Formula & Space group & System & Functional & Calculated smallest direct gap [eV] & expt. \\
\hline
Tl$_{2}$SiF$_{6}$ & Fm$\bar{3}$m & -3% (111) biaxial strain & mBJ & 6.444 & - \\
Zn$_{4}$WO$_{7}$ & F$\bar{4}$3m & +1% (111) biaxial strain & HSE06@PBE & 4.707 & - \\
GeSi$_{7}$ & P$\bar{4}$3m & -1.2% (001) biaxial strain & HSE06 & 1.037 & - \\
W$_{3}$MoS$_{8}$ & P$\bar{6}$m2 & +2.4% (0001) biaxial strain & PBE & 1.251 & Mo0.25W0.75S2 (alloy, P63/mmc): band gap 2.27 eV (1 layer, 300 K, scanning tunnelling spectroscopy) \\
GaAl$_{2}$As$_{3}$ & P3m1 & - & PBE0@PBE & 2.330 & - \\
WSTe & R3m & - & vdW-DF-cx & 1.483 & - \\
CuSn$_{2}$SbBr$_{8}$ & P4mm & - & r²SCAN & 0.561 & - \\
MgZnO$_{2}$ & R$\bar{3}$m & [11$\bar{2}$0] axis strained by +1%, remaining dimensions unchanged & HSE06+D3(BJ) & 3.975 & MgZnO2 (alloy, P63mc): band gap 4.5 eV (film) \\
Zn$_{3}$S$_{2}$Te & P3m1 & - & r²SCAN & 0.767 & - \\
Mg$_{4}$ZrSnO$_{8}$ & P2/m & +3% (001) biaxial strain & HSE06@PBE & 4.902 & - \\
InAlP$_{2}$ & P3m1 & -0.5% (0001) biaxial strain & GW (G₀W₀@PBE) & 1.960 & Al0.5In0.5P (alloy, F-43m): smallest direct gap 2.69 eV (film, 5 K) \\
orthorhombic NaBF$_{4}$ & - & +2.4% shear deformation between [010] and [001] & HSE06@PBE & 10.51 & - \\
Sn2GeSiO8 & Cmmm & - & PBE & 1.478 & - \\
MgZn$_{3}$O$_{4}$ & P3m1 & +1.2% (11$\bar{2}$0) biaxial strain & PBEsol & 1.055 & Mg0.25Zn0.75O (alloy, wurtzite, P63mc): band gap 3.8 eV (film, 300 K, optical absorption) \\
AlNbO$_{4}$ & P$\bar{4}$m2 & - & LDA & 2.189 & - \\
AlIn$_{3}$N$_{4}$ & P$\bar{4}$3m & - & WC & 0.531 & - \\
Al$_{2}$PAs & P$\bar{4}$m2 & using the Ga$_{2}$PAs cell parameters & HSE06@PBE & 2.082 & - \\
K$_{3}$NbO$_{8}$ & I$\bar{4}$2m & - & PBE0@PBE & 6.012 & - \\
LuGaAl2O6 & R3 & - & PBEsol & 3.686 & - \\
Cd$_{7}$ZnS$_{8}$ & P3m1 & - & HSE06@PBE & 2.182 & - \\
Na3HF2 & C2/m & +0.8% uniaxial strain along [100] & PBE & 4.266 & - \\
beta-TeO$_{3}$ & - & -3% (0001) biaxial strain & PBE & 1.364 & - \\
SrHfO3 & R3m & at 5 GPa & B3LYP & 6.104 & SrHfO3 (Pnma): band gap 6.1 eV (film, spectroscopic ellipsometry) \\
W$_{3}$S$_{5}$Te & - & sheet & GFN1-xTB (tight binding) & 2.139 & - \\